When NaTlFe2Se4 (space group C2) is calculated with PBE0, the magnetization M is 0.00 μ_B/atom.
When CoIrLaO6 (space group No. 149) is calculated with PBEsol+SOC (remark: doubtful), the electronic DOS in a window of about ±0.2 eV centered on the Fermi energy is 0.516 states/eV per atom, the largest single-site spin moment (m_max) is 0.631 μB and the largest magnitude of the atomic orbital moment μL is 0.096 μB.
We ran Stillinger-Weber (force field) on greenockite (cadmium monosulfide) (ε_[0001] = +2%, uniaxial) and found that its average volume per atom is 25.1 Å^3/atom. As measured, unstrained CdS (P63mc) has a volume of 25.12 Å³/atom (diffraction).
When In2CuPSe2 (space group No. 119) (at 2 GPa) is calculated with evGW0@r2SCAN, the calculated Eg is 0.28 eV.
When Pd7Ti (space group No. 139) (biaxially strained by +2.4% in the (100) plane) is calculated with HSE06, the electronic DOS in a window of about ±0.2 eV centered on the Fermi energy is 0.460 states/eV per atom, the strain energy is 9.255 meV/atom and the average in-plane stress (tensile positive) is 3.799 GPa.
When Ga4Al4TeSe7 (space group P3m1) is calculated with PET-MAD-S 1.6+D3(BJ) (machine-learned potential), the softest optical mode frequency at q = 0 (negative if unstable) is 12.39 1/cm.
We ran r2SCAN+D3(BJ) on CdCa2Br6 (space group No. 12) and found that its electron effective mass m* is 0.43 m_e.
When L12 Mn3Ge (under uniaxial strain of +2.4% in the [001] direction, other dimensions fixed) is calculated with r2SCAN, the electronic DOS in a window of about ±0.2 eV centered on the Fermi energy is 0.683 states/eV per atom, the mean Fermi speed is 2.999 10⁵ m/s, the spin polarisation near the Fermi level is -32.46 %, the largest single-site spin moment (m_max) is 3.289 μB, the strain energy is 4.734 meV/atom and the uniaxial stress (tension positive) is 4.509 GPa. In experiments on unstrained Mn3Ge (Pm-3m), the ordered moment is 0.87 μB (powder, for Mn, saturation magnetisation per Mn).
When AsP3 (space group No. 146) is calculated with r2SCAN (remark: without LO-TO splitting), the highest phonon wavenumber at q = 0 (without LO–TO splitting) is 410 1/cm.
When Na2CdSTe (space group P3m1) (+1.12% shear strain between [1-100] and [0001]) is calculated with HSE06, the calculated Eg^dir is 2.181 eV, the strain energy is 0.134 meV/atom and the shearing stress is 0.145 GPa.
When CoYSi (space group No. 129) is calculated with LDA, the electronic DOS in a window of about ±0.2 eV centered on the Fermi energy is 0.991 states/eV per atom and the largest single-site spin moment (m_max) is 0.000 μB.
We ran HSE06 on hexagonal cadmium(II) telluride (at 4 GPa) and found that its average volume per atom is 32.5 Å^3/atom. Experimentally, CdTe (F-43m) at ambient pressure has a volume of 34.01 Å³/atom (diffraction).
We ran r2SCAN+rVV10 on ZrPt2S2Te4 (space group P3m1) (+1.5% biaxial strain in the (0001) plane) (remark: without LO-TO splitting) and found that its highest phonon wavenumber at q = 0 (without LO–TO splitting) is 290 1/cm.
We ran r2SCAN on MoNb2TaP4 (space group No. 156) and found that its ρ(300 K) is 28.8 μΩ cm.
We ran r2SCAN on NiPtLa2N (space group No. 123) and found that its softest optical mode frequency at q = 0 (negative if unstable) is 26.73 1/cm.
When PtAg3 (space group Pm-3m) (at 4 GPa) is calculated with vdW-DF2, the mean Fermi speed is 8.953 10⁵ m/s.
We ran rVV10 on Hf2Sn2Te5S3 (space group P1) and found that its electronic DOS in a window of about ±0.4 eV centered on the Fermi energy is 0.177 states/eV per atom.
We ran HISS on Cu2La2I (space group No. 187) and found that its calculated Eg is 0.00 eV.
We ran HSE06 on ZnMg3STe3 (space group No. 160) and found that its formation energy is -1.01 eV/atom.
When CsScS2 (space group P63/mmc) (-4.5% uniaxial strain along [1-100]) is calculated with rVV10, the average volume per atom is 25.4 Å^3/atom.
When Bi3S3O2 (space group No. 139) (ε_[100] = +1.5%, uniaxial) is calculated with rVV10, the strain energy is 1.325 meV/atom and the uniaxial stress (tension positive) is 1.313 GPa.
When SrBi2SnO6 (space group R3) is calculated with r2SCAN, the average high-frequency dielectric constant is 5.075, the long-wavelength refractive index n∞ averaged over polarisation directions is 2.253 and the ne − no is -0.070.
We ran r2SCAN on Cd4Ba2P2SbAs (space group No. 107) and found that its formation energy is -0.62 eV/atom.
When BaSr2W2O9 (space group R3m) is calculated with r2SCAN, the average high-frequency dielectric constant is 4.435, the long-wavelength refractive index n∞ averaged over polarisation directions is 2.106 and the ne − no is -0.121.
We ran PET-MAD-S 1.6 (machine-learned potential) on Zn3Cu2 (space group No. 166) and found that its isotropic shear modulus μ (Hill approximation) is 33.47 GPa, its E_VRH is 91.19 GPa, its elastic stiffness constant C11 is 206.1 GPa, its elastic stiffness constant C12 is 79.14 GPa, its elastic stiffness constant C13 is 48.36 GPa and its elastic stiffness constant C33 is 230.8 GPa.
When TlAgCs2Cl5F (space group No. 107) is calculated with r2SCAN, the highest phonon frequency at q = 0 for the cell used in the calculation is 336.9 1/cm.
When YLiTe2 (space group No. 164) is calculated with PBEsol, the electron effective mass m* is 0.41 m_e.
When VGa (space group Cmcm) (+1.5% biaxial strain in the (001) plane) is calculated with GAM (remark: without LO-TO splitting), the highest phonon wavenumber at q = 0 (without LO–TO splitting) is 323 1/cm.
When Zn4YLa3Ca4 (space group No. 8) is calculated with r2SCAN, the mean separation ⟨d⟩ between lanthanum and its 4 closest neighbors is 3.172 Å and the mean separation ⟨d⟩ between yttrium and its 4 closest neighbors is 3.054 Å.
We ran r2SCAN on CaAgSn (space group C2) and found that its unit-cell edge length a is 8.743 Å, its unit-cell parameter b is 8.357 Å, its c-axis lattice parameter is 4.832 Å, its density is 6.020 g/cc, its average nearest-neighbor distance ⟨dNN⟩ is 2.958 Å and its mean separation ⟨d⟩ between calcium and its 12 closest neighbors is 3.345 Å.
When WVZrSi6 (space group No. 42) is calculated with PBEsol, the softest optical mode frequency at q = 0 (negative if unstable) is 123.6 1/cm, the electron-phonon coupling strength λ is 0.302 and the mean free path of electrons at room temperature is 8.931 nm.
We ran r2SCAN on Al3Co2Cu (space group No. 123) and found that its softest optical mode frequency at q = 0 (negative if unstable) is 141.0 1/cm.